EAM (force field) predicts that γ-TiAl (space group P4/mmm) (at 15 GPa) has a volume per atom of 15.4 A^3/atom.

DFT-PBE gives ZrSi2 (space group Fddd, No. 70) a volume per atom of 16.6 A^3/atom. In the lab, ZrSi2 (Cmcm) shows a volume of 16.71 Å³/atom (diffraction).

GFN1-xTB (tight binding) predicts that α-Sn (space group Fd-3m) (+2.25% biaxial strain in the (110) plane) has a volume per atom of 35.2 A^3/atom. In the lab, unstrained Sn (Fd-3m) shows a volume of 34.19 Å³/atom (diffraction).

MS2 gives 3C-SiC (uniaxially strained by +2.4% along [110]) a volume per atom of 10.5 A^3/atom. Measurements on unstrained SiC (F-43m) find a volume of 10.35 Å³/atom (diffraction).